Sc3Ni6Ge2 [Im-3m] by r2SCAN+rVV10 => K_0 143 GPa
CrAu7 [Fm-3m] by DFT (r2SCAN) => K_0 147 GPa
Sc15NbGe32 [Cm] by DFT (r2SCAN) => K_0 89 GPa
Cu2CdGeTe2Se2 [Fmm2] by DFT (r2SCAN) => K_0 56 GPa
Gd3Ru2In4 [P-6] by DFT (r2SCAN) => K_0 82 GPa
MnP-type NiSi [Pnma] by DFT-LDA => K_0 195 GPa [expt.: bulk modulus = 165 GPa (powder, 300 K, synchrotron X-ray diffraction in a diamond anvil cell)]
ZnBe2S3 [Fdd2] by DFT (r2SCAN) => K_0 90 GPa
Li3CuAg4 [I4/mmm] by DFT (r2SCAN) => K_0 60 GPa
Ti2FeRu3Rh2B2 [Pbam] by DFT (r2SCAN) => K_0 254 GPa
MoNiB2 [Pnma] by DFT (r2SCAN) => K_0 277 GPa
HgZn4TeSe4 [I-4m2] by r2SCAN+rVV10 => K_0 61 GPa
RuIr2 [P-3m1] by DFT (r2SCAN) => K_0 365 GPa